CHGNet 0.3.0 (machine-learned potential) run on GeSSe, sheet, +2.4% uniaxial strain in its plane, at right angles to a shortest lattice vector (remark: without LO-TO splitting) finished: highest-frequency Γ mode without LO–TO splitting = 271 cm-1
DFT (LDA) run on TiS2, two-dimensional crystal (remark: without LO-TO splitting) finished: highest-frequency Γ mode without LO–TO splitting = 386 cm-1
SevenNet-l3i5 (machine-learned potential) run on BiSbO4 in Cmmm, orthorhombic (remark: without LO-TO splitting) finished: highest-frequency Γ mode without LO–TO splitting = 672 cm-1; vs observed: BiSbO4 (C2/c): highest zone-centre phonon 783 cm⁻¹ (powder, Raman)
DFT-PBEsol run on Zr3Sn in Fm-3m, cubic (remark: without LO-TO splitting) finished: highest-frequency Γ mode without LO–TO splitting = 184 cm-1
PET-OMat-S (machine-learned potential) run on C15 MgZn2 (remark: without LO-TO splitting) finished: highest-frequency Γ mode without LO–TO splitting = 261 cm-1
MACE-MPA-0 (machine-learned potential) run on RuIr2Si6 in P-3m1, trigonal (remark: without LO-TO splitting) finished: highest-frequency Γ mode without LO–TO splitting = 326 cm-1
SevenNet-l3i5 (machine-learned potential) run on NiRu in P4/mmm, tetragonal (remark: without LO-TO splitting) finished: highest-frequency Γ mode without LO–TO splitting = 233 cm-1
DFT-r2SCAN run on D022 TiAl3 in I4/mmm (remark: without LO-TO splitting) finished: highest-frequency Γ mode without LO–TO splitting = 362 cm-1
MACE-MPA-0 (machine-learned potential) run on BaCaYPO6 in F-43m, cubic (remark: without LO-TO splitting) finished: highest-frequency Γ mode without LO–TO splitting = 720 cm-1
DFT-r2SCAN run on SnZrO3 in R3m, rhombohedral, under biaxial strain of +0.5% in the (0001) plane (remark: without LO-TO splitting) finished: highest-frequency Γ mode without LO–TO splitting = 577 cm-1
PET-OMAD-S+D3(BJ) (machine-learned potential) run on GaAlP2 in R3m, on the lattice of GaAlAs2 (remark: without LO-TO splitting) finished: highest-frequency Γ mode without LO–TO splitting = 386 cm-1
PET-MAD-S 1.6 (machine-learned potential) run on Pt7PdGeSi7 in Pm, monoclinic (remark: without LO-TO splitting) finished: highest-frequency Γ mode without LO–TO splitting = 381 cm-1
PET-MAD-S 1.6 (machine-learned potential) run on GaAlAsSb in P3m1, trigonal, under biaxial strain of -0.5% in the (0001) plane (remark: without LO-TO splitting) finished: highest-frequency Γ mode without LO–TO splitting = 358 cm-1
DFT-PBE run on calcite-type GaBO3 (remark: without LO-TO splitting) finished: highest-frequency Γ mode without LO–TO splitting = 1205 cm-1
revTPSS run on rocksalt TiC, pressure: 9 GPa (remark: without LO-TO splitting) finished: highest-frequency Γ mode without LO–TO splitting = 587 cm-1
r²SCAN+rVV10 run on ZnSnO2 in P4mm, tetragonal, pressure: 2 GPa (remark: without LO-TO splitting) finished: highest-frequency Γ mode without LO–TO splitting = 562 cm-1
DFT-PBEsol run on BaCaHf2O6 in Fm-3m, cubic (remark: without LO-TO splitting) finished: highest-frequency Γ mode without LO–TO splitting = 862 cm-1
PET-OMAD-S (machine-learned potential) run on Sn2GeSi in P3m1, trigonal, under biaxial strain of +0.75% in the (0001) plane (remark: without LO-TO splitting) finished: highest-frequency Γ mode without LO–TO splitting = 322 cm-1
PET-OMAD-S (machine-learned potential) run on TaNb3N4 in P-6m2, hexagonal (remark: without LO-TO splitting) finished: highest-frequency Γ mode without LO–TO splitting = 597 cm-1
DFT-PBEsol run on NbWMo2 in Fm-3m, cubic (remark: without LO-TO splitting) finished: highest-frequency Γ mode without LO–TO splitting = 251 cm-1
DFT-PBEsol run on NaH in Fm-3m, -1.5% biaxial strain in the (001) plane (remark: without LO-TO splitting) finished: highest-frequency Γ mode without LO–TO splitting = 572 cm-1; vs observed: unstrained NaH (Fm-3m): highest zone-centre phonon 500.3 cm⁻¹ (powder, zone-centre TO phonon)
PET-MAD-S 1.6 (machine-learned potential) run on Al3AsSb2 in Imm2, orthorhombic (remark: without LO-TO splitting) finished: highest-frequency Γ mode without LO–TO splitting = 337 cm-1
DFT-PBE run on Cs2IBr in R-3m, rhombohedral (remark: without LO-TO splitting) finished: highest-frequency Γ mode without LO–TO splitting = 68 cm-1
DFT-PBE run on tetragonal perovskite BaTiO3, ε_[001] = -2%, uniaxial (remark: without LO-TO splitting) finished: highest-frequency Γ mode without LO–TO splitting = 545 cm-1; vs observed: unstrained BaTiO3 (P4mm): highest zone-centre phonon 519 cm⁻¹ (polycrystal, Raman)
DFT-r2SCAN run on Zn5C2Te in P-62m, hexagonal (remark: without LO-TO splitting) finished: highest-frequency Γ mode without LO–TO splitting = 811 cm-1
MACE-MPA-0 (machine-learned potential) run on ZnCdGaIn3O8 in R3m, rhombohedral (remark: without LO-TO splitting) finished: highest-frequency Γ mode without LO–TO splitting = 614 cm-1
PBE+D3(BJ) run on moncheite (PtTe2) (remark: without LO-TO splitting) finished: highest-frequency Γ mode without LO–TO splitting = 170 cm-1
DFT-r2SCAN run on CsCl-type CoAl, under biaxial strain of +2% in the (001) plane (remark: without LO-TO splitting) finished: highest-frequency Γ mode without LO–TO splitting = 334 cm-1
DFT (LDA) run on Ni2PAs in P-6m2, hexagonal, under biaxial strain of +3% in the (0001) plane (remark: without LO-TO splitting) finished: highest-frequency Γ mode without LO–TO splitting = 353 cm-1
DFT-PBEsol run on HfVN2 in P-6m2, hexagonal, under biaxial strain of +1.2% in the (0001) plane (remark: without LO-TO splitting) finished: highest-frequency Γ mode without LO–TO splitting = 662 cm-1
DFT-PBE run on Ba2ZrSnO6 in Fm-3m, cubic, in the unit cell of Ba2TiSnO6 (remark: without LO-TO splitting) finished: highest-frequency Γ mode without LO–TO splitting = 820 cm-1
DFT-PBE run on Ga2NP in P3m1, trigonal, in the unit cell of Al2NP (remark: without LO-TO splitting) finished: highest-frequency Γ mode without LO–TO splitting = 575 cm-1